CsCl-type GdRh by r2SCANh => lattice constant a 3.454 Å; vs measured: a = 3.44 Å (CsCl type)
MnNb2O6 (#60) by PBE0 => formation energy -2.66 eV per atom
Cr3Si (#223) by r2SCAN+D3 => lattice constant a 4.474 Å; vs measured: a = 4.56 Å (cubic)
CsVO3 (#57) by optB86b-vdW => lattice constant a 5.398 Å, lattice constant b 12.143 Å, lattice constant c 5.797 Å; vs measured: a = 5.393, b = 12.249, c = 5.786 Å (diffraction, on the paper's own axes)
rock-salt LiBr (Fm-3m) by PBEsol => volume 19.8 Å³ per atom; vs measured: volume = 20.81 Å³/atom (diffraction)
BiCu3O2(SeO3)2Cl francisite by r2SCAN0 => formation energy -1.02 eV per atom
AlB2-type TiB2 by BEEF-vdW => formation energy -1.06 eV per atom; vs measured: formation enthalpy = -77.4 kcal/mol (298 K, oxygen bomb calorimetry)
defect chalcopyrite HgIn2Te4 by revPBE => volume 39.1 Å³ per atom; vs measured: volume = 33.81 Å³/atom (diffraction)
chalcopyrite LiGaTe2 (#122), cell and ions relaxed in r2SCAN+rVV10 by G0W0 from r2SCAN => computed least direct gap 3.05 eV; vs measured: band gap = 2.31 eV (chalcopyrite)
cubanite (CuFe2S3) by revPBE+D3 (remark: D3 may have made this false; it relaxed far from the starting structure) => spin moment of Fe 1.89 μB; vs measured: ordered moment = 3.2 μB (for Fe, roughly)
pyrite-type PtSb2 (Pa-3) by RPBE => longitudinal speed of sound 4.06 km/s, transverse speed of sound 2.28 km/s, Debye temperature 260 K; vs measured: Debye temperature = 325 K (single crystal, 300 K, calorimetric, approximate, n-type, n = 2.26e18 cm-3 at 77 K, heat capacity)
scheelite-type CaMoO4 (#88) by PBEsol => computed least direct gap 3.37 eV; vs measured: band gap = 3.87 eV (powder, optical band gap)
LaCuOS (#129) by r2SCAN0 => volume 16.9 Å³ per atom; vs measured: volume = 17.00 Å³/atom (diffraction)
AuGa2 (#225) by vdW-DF3-opt2 => bulk modulus 71 GPa
C (#227) by vdW-DF-cx => TO phonon at Γ 1299 cm⁻¹, LO phonon at Γ 1299 cm⁻¹; vs measured: zone-centre TO phonon = 1331 cm⁻¹ (diamond, Raman), zone-centre LO phonon = 1332 cm⁻¹ (diamond)
zincblende GaAs by r2SCAN+rVV10 => bulk modulus 75 GPa; vs measured: bulk modulus = 75.5 GPa (zincblende, 300 K)